DFT results

Task: estimate the linear response in r2SCAN result for orthorhombic ZrTa2C3 (Immm).
Answer: electron-phonon coupling λ 0.70

Task: estimate the HSE06+D3 result for rhombohedral SbAsTe3 (R3m) (remark: without spin-orbit coupling).
Answer: computed band gap 0.25 eV

Q: What does r2SCAN+rVV10 give for K2AgIrCl6 (P-3m1)?
A: The bulk modulus is 17 GPa.

Q: What does r2SCAN meta-GGA give for an orthorhombic TbNiGa(210) slab (Pnma) (spin-restricted)?
A: The surface energy is 1.37 J/m2.

Task: estimate the Ziman's formula (on r2SCAN's electron-phonon coupling, with PBEsol's spin-orbit correction) result for orthorhombic YIrGe (Pnma).
Answer: rise of the phonon-limited resistivity with temperature at 300 K in r2SCAN, with any correction for spin-orbit coupling 0.354 % per K

Q: What does r2SCAN meta-GGA give for trigonal Gd2HgO4 (P-3m1)?
A: The bulk modulus is 116 GPa.

Task: estimate the r2SCAN meta-GGA result for rhombohedral ordered ZnTe0.8S0.2 (R3m).
Answer: lattice thermal conductivity along a at 300 K by the Boltzmann equation in r2SCAN 6.10 W/(m K), lattice thermal conductivity along b at 300 K by the Boltzmann equation in r2SCAN 6.10 W/(m K), lattice thermal conductivity along c at 300 K by the Boltzmann equation in r2SCAN 5.94 W/(m K), free path beyond which half of the heat is carried at 300 K by the Boltzmann equation in r2SCAN 137.5 nm, mean lattice thermal conductivity with one isotope of each element at 300 K by the Boltzmann equation in r2SCAN 6.15 W/(m K) and share of the heat-carrying phonons' scattering that is by four-phonon collisions at 300 K by the Boltzmann equation in r2SCAN 17.0 %

Q: What does r2SCAN with the coupling to phonons give for Zr2InC MAX phase (P63/mmc)?
A: The Sommerfeld coefficient γ in r2SCAN is 2.90 mJ/(mol K²).

Task: estimate the r2SCAN meta-GGA result for hexagonal Re7B3 (P63mc).
Answer: bulk modulus 389 GPa
In experiments on it, the bulk modulus is 391 GPa (synchrotron X-ray diffraction under pressure).

Q: What does r2SCAN+rVV10 give for monoclinic Ba2Ag2Te3 (C2/m)?
A: The density is 6.27 g/cm³, the energy above competing phases is 32 meV/atom and the cohesive energy is 3.84 eV/atom.

Q: What does Boltzmann equation in r2SCAN+rVV10, with S's mass set to 79.9 give for tetragonal ordered BaSe0.75S0.25 (I4/mmm) (temperature: 300, grain: 20, mass of: S, mass: 79.9)?
A: The share of the lattice thermal conductivity that is tunnelling between modes at 300 K by the Boltzmann equation in r2SCAN, with one element's mass changed is 3.00 %, the share of the heat-carrying phonons' scattering that is by four-phonon collisions at 300 K by the Boltzmann equation in r2SCAN, with one element's mass changed is 17.0 %, the free path beyond which half of the heat is carried at 300 K by the Boltzmann equation in r2SCAN, with one element's mass changed is 38.2 nm, the lattice thermal conductivity along a at 300 K by the Boltzmann equation in r2SCAN, with one element's mass changed is 6.68 W/(m K), the lattice thermal conductivity along b at 300 K by the Boltzmann equation in r2SCAN, with one element's mass changed is 6.68 W/(m K) and the lattice thermal conductivity along c at 300 K by the Boltzmann equation in r2SCAN, with one element's mass changed is 6.34 W/(m K).

Q: What does HSE06 hybrid DFT give for Lu3BO6 (Cmc21)?
A: The computed band gap is 6.25 eV.

Task: estimate the r2SCAN meta-GGA result for NaInSi2O6 (C2/c).
Answer: electronic permittivity by r2SCAN 2.88

Task: estimate the HSE06+D3 result for cubic Sc3Al5O12 (Ia-3d).
Answer: computed band gap 5.93 eV

Q: What does HSE06 hybrid DFT give for monoclinic BaAgBiSe3 (P21/m)?
A: The computed least direct gap is 1.65 eV.

Q: What does r2SCAN meta-GGA give for tetragonal Cu8Si (I4/mmm)?
A: The phonon-limited resistivity at 300 K along the best direction is 4.20 μΩ cm.

Q: What does Boltzmann equation in r2SCAN give for tetragonal strontium tungstate?
A: The share of the lattice thermal conductivity that is tunnelling between modes at 300 K by the Boltzmann equation in r2SCAN is 8.07 %, the ratio of the best direction's lattice thermal conductivity to the worst's at 300 K by the Boltzmann equation in r2SCAN is 1.05, the lattice thermal conductivity in its worst direction at 300 K by the Boltzmann equation in r2SCAN is 3.01 W/(m K), the mean width of the phonons, as a share of their frequency, at 300 K by the Boltzmann equation in r2SCAN is 2.24 % and the mean lattice thermal conductivity in r2SCAN at 300 K is 3.11 W/(m K).
In experiments on SrWO4 (I41/a), the thermal conductivity is 3 W/(m K) (single crystal, 298 K).

Task: estimate the Meep, on PBEsol result for orthorhombic BaZn2Sb2 (Pnma) (gap: HSE06, wavelength: 365, period: 100, width: 30, height: 150).
Answer: wire-grid extinction ratio at 365 nm 35.9 dB and wire-grid transmittance at 365 nm 66 %

Q: What does r2SCAN with the coupling to phonons give for orthorhombic ZrTi2O (Cmmm)?
A: The Sommerfeld coefficient γ in r2SCAN is 6.90 mJ/(mol K²).

Q: What does r2SCAN meta-GGA give for the (110) surface of CsGaO2 (Fd-3m)?
A: The surface energy is 0.75 J/m2.

Task: estimate the DFT (PBEsol) result for chalcopyrite copper gallium telluride (I-42d) (temperature: 300).
Answer: lattice thermal conductivity in its best direction at 300 K by the Boltzmann equation in PBEsol 12.89 W/(m K), mean lattice thermal conductivity with one isotope of each element at 300 K by the Boltzmann equation in PBEsol 13.15 W/(m K), share of the heat-carrying phonons' scattering that is by four-phonon collisions at 300 K by the Boltzmann equation in PBEsol 17.6 %, free path beyond which half of the heat is carried at 300 K by the Boltzmann equation in PBEsol 183.1 nm, lattice thermal conductivity along a at 300 K by the Boltzmann equation in PBEsol 12.89 W/(m K) and lattice thermal conductivity along b at 300 K by the Boltzmann equation in PBEsol 12.89 W/(m K)
When it is measured, the thermal conductivity is 5.5 W/(m K) (polycrystal, 97% dense, 300 K, absolute steady-state method).

Task: estimate the HSE06 hybrid DFT result for scheelite-type potassium perrhenate.
Answer: static dielectric constant 5.5

Q: What does HSE06 hybrid DFT give for α-zinc metaphosphate (temperature: 300)?
A: The lattice thermal conductivity in its best direction at 300 K by the Boltzmann equation in HSE06 is 6.63 W/(m K), the mean lattice thermal conductivity with one isotope of each element at 300 K by the Boltzmann equation in HSE06 is 3.43 W/(m K), the share of the heat-carrying phonons' scattering that is by four-phonon collisions at 300 K by the Boltzmann equation in HSE06 is 17.2 %, the free path beyond which half of the heat is carried at 300 K by the Boltzmann equation in HSE06 is 5.2 nm, the lattice thermal conductivity along a at 300 K by the Boltzmann equation in HSE06 is 2.02 W/(m K) and the lattice thermal conductivity along b at 300 K by the Boltzmann equation in HSE06 is 1.83 W/(m K).

Q: What does HSE06 hybrid DFT give for chalcopyrite BeSnP2?
A: The lattice thermal conductivity in its best direction at 300 K by the Boltzmann equation in HSE06 is 39.36 W/(m K).

Q: What does r2SCAN meta-GGA give for a μ-Nb6Fe7(10-14) slab?
A: The surface energy is 2.74 J/m2.

Q: What does full matrix elements in PBEsol, on HSE06's bands give for chalcopyrite ZnGeP2 (I-42d)?
A: The electron mobility from full matrix elements is 390 cm²/(V s).

Task: estimate the derived from AMSET without the carriers' screening of phonons (r2SCAN's bands fitted to HSE06's, with spin-orbit coupling), and from the phonons' Boltzmann equation (r2SCAN) result for orthorhombic CaYO(BO3) (Pnma).
Answer: peak figure of merit with electrons at 900 K for the lattice scaled from 300 K 0.073

Q: What does r2SCAN+rVV10 give for an orthorhombic Cd3Se2S(110) slab (Cmc21)?
A: The surface energy is 0.47 J/m2.

Task: estimate the HSE06 hybrid DFT result for Li2MgO2 (P-3m1).
Answer: computed least direct gap 6.84 eV, density 2.77 g/cm³ and energy above competing phases 29 meV/atom

Task: estimate the r2SCAN meta-GGA result for tetragonal TiVCu (P4/nmm).
Answer: density 6.42 g/cm³, energy above competing phases -1 meV/atom, cohesive energy 4.51 eV/atom and states at Fermi level 0.82 per eV per atom

Q: What does r2SCAN+rVV10 give for rhombohedral Gd3InO6 (R-3)?
A: The bulk modulus is 151 GPa.

Q: What does r2SCAN meta-GGA give for cubic ordered Ga0.875Al0.125Sb (F-43m)?
A: The bulk modulus is 54 GPa.